formula  space group  case  theory  remark  result  experimental value
m-ZrO2  -  at 6 GPa  TASK  -  hole effective mass (harmonic mean over directions) 1.711 m0  -
3C-SiC  F-43m  at 5 GPa  PBEsol  -  a 4.325 angstrom; density 3.291 g/cm3; ⟨d_NN⟩ 1.873 angstrom; shortest C–X distance (X in the first shell) 1.873 angstrom; longest center-to-vertex distance in the C coordination polyhedron 1.873 angstrom; volumetric strain -2.146 %  SiC (β, cubic, F-43m) at ambient pressure: a = 4.352 Å; SiC (β, face-centered cubic, F-43m) at ambient pressure: density = 3.22 g/cm³ (X-ray density)
Pd2 V1  Immm  on the lattice of TaPd2  PBEsol  -  ⟨d_NN⟩ 2.726 angstrom; mean distance between the vanadium site and the 12 closest atoms 2.779 angstrom  -
WC-type NbN  P-6m2  -  PBE+rVV10L  -  DOS within ~0.2 eV of E_F 0.112 states/eV per atom; direction-averaged ω_p 1.542 eV; basal-plane Drude plasma energy ħω_p 1.629 eV; direction-averaged ρλ 63.26 10⁻¹⁶ Ω m²; (ρλ)_ab 57.13 10⁻¹⁶ Ω m²; ρ × λ parallel to the c axis 80.52 10⁻¹⁶ Ω m²  NbN (Fm-3m): plasma energy = 8.89 eV (film, Drude-Lorentz fit to a published dielectric function), plasma energy = 10.6 eV (film, ellipsometry)
Cu1 Ir1  P4/mmm  -  PBEsol  -  lowest zone-center optical phonon frequency (negative if imaginary) 168.8 1/cm; phonon-limited in-plane resistivity ρ_ab at 300 K 13.01 micro-ohm cm; c-axis resistivity due to electron-phonon scattering at 300 K 17.60 micro-ohm cm; electron-phonon coupling strength λ 0.601; mean free path of electrons at 300 K 3.675 nm  -
chalcopyrite CuGaSe2  -  -  PBEsol  without LO-TO splitting  highest optical phonon frequency at Γ 243 1/cm  highest zone-centre phonon = 257 cm⁻¹ (polarised infrared reflectivity)
cristobalite-type BAsO4  -  at 2.5 GPa  PET-OMat-S (machine-learned potential)  -  directionally averaged lattice thermal conductivity κ_L at 300 K 45.42 W/m·K; κ_L perpendicular to c at 300 K 46.40 W/m·K; c-axis lattice thermal conductivity at 300 K 43.45 W/m·K; orientation-averaged phonon thermal conductivity at 300 K for isotopically pure material 45.57 W/m·K  -
Mo  Im-3m  -  PBEsol  -  DOS within ~0.4 eV of E_F 0.639 states/eV per atom; arithmetic mean of the Voigt and Reuss shear moduli 126.5 GPa; VRH Young's modulus 329.9 GPa; elastic tensor component C11 495.3 GPa; elastic tensor component C12 173.6 GPa; elastic tensor component C44 107.6 GPa  shear modulus = 125.6 GPa, Young's modulus = 325 GPa (bcc), C11 = 460 GPa (bcc, single crystal, 298 K), C12 = 172.7 GPa (single crystal), C44 = 110 GPa (bcc)